Calculated properties

stannite-type CFTSe, +1% biaxial strain in the (001) plane by DFT-PBEsol -> near-Fermi-level density of states (DOS, window half-width ≈ 0.4 eV) 0.411 states/eV per atom, largest atomic spin magnetic moment 2.919 μB, strain energy 0.969 meV atom⁻¹, mean in-plane stress σ_∥ (positive = tensile) 0.677 GPa
PtCu (C2/m), R-3m order by DFT-PBE -> near-Fermi-level density of states (DOS, window half-width ≈ 0.4 eV) 0.480 states/eV per atom
Ta4SnSe10 (R3m), +1.2% biaxial strain in the (0001) plane by PBE+D3(BJ) -> near-Fermi-level density of states (DOS, window half-width ≈ 0.4 eV) 0.622 states/eV per atom, strain energy 3.123 meV atom⁻¹, mean in-plane stress σ_∥ (positive = tensile) 2.060 GPa
Ta2NbN3 (Imm2), -0.75% uniaxial strain along [010] by DFT-PBE -> near-Fermi-level density of states (DOS, window half-width ≈ 0.4 eV) 0.083 states/eV per atom
rock-salt ZrN (Fm-3m) by DFT (LDA) -> near-Fermi-level density of states (DOS, window half-width ≈ 0.4 eV) 0.315 states/eV per atom
Ag2CuAl (Cm), Cm order with 50% unlike pairs by DFT-PBEsol -> near-Fermi-level density of states (DOS, window half-width ≈ 0.4 eV) 0.258 states/eV per atom
Cd2ZnO3 (C2/m) by DFT-PBEsol -> near-Fermi-level density of states (DOS, window half-width ≈ 0.4 eV) 0.170 states/eV per atom
Nb3Te4 (P6_3/m), -3% uniaxial strain along [1-100], other dimensions held by WC -> near-Fermi-level density of states (DOS, window half-width ≈ 0.4 eV) 0.443 states/eV per atom
Si3CGe2 (Cm) by DFT-PBEsol -> near-Fermi-level density of states (DOS, window half-width ≈ 0.4 eV) 0.145 states/eV per atom
ThCu4Al8 (I4/mmm) by AM05 -> near-Fermi-level density of states (DOS, window half-width ≈ 0.4 eV) 0.394 states/eV per atom
TiTa3Co8 (P3m1), +1.5% uniaxial strain along [0001] by DFT-PBEsol -> near-Fermi-level density of states (DOS, window half-width ≈ 0.4 eV) 1.436 states/eV per atom, strain energy 3.099 meV atom⁻¹, axial stress under uniaxial loading (tensile positive) 5.530 GPa
SrRuO3 (I4/mcm) by DFT-r2SCAN -> near-Fermi-level density of states (DOS, window half-width ≈ 0.4 eV) 0.301 states/eV per atom, spin polarization around the Fermi energy -76.51 %, largest atomic spin magnetic moment 1.431 μB [measured: SrRuO3 (Pnma): ordered moment 1.4 μB (for Ru, neutron powder diffraction)]
TiTaC2 (P2/m), +1.5% uniaxial strain along [001], other dimensions held by TPSS -> near-Fermi-level density of states (DOS, window half-width ≈ 0.4 eV) 0.293 states/eV per atom
TiMo2ReS8 (P3m1), +3% biaxial strain in the (0001) plane by WC (remark: doubtful) -> near-Fermi-level density of states (DOS, window half-width ≈ 0.4 eV) 0.292 states/eV per atom
Ti2TaW3Al10 (P4mm) by rSCAN -> near-Fermi-level density of states (DOS, window half-width ≈ 0.4 eV) 0.456 states/eV per atom
Pt4CuAl10 (I4/mmm) by DFT-PBE -> near-Fermi-level density of states (DOS, window half-width ≈ 0.4 eV) 0.367 states/eV per atom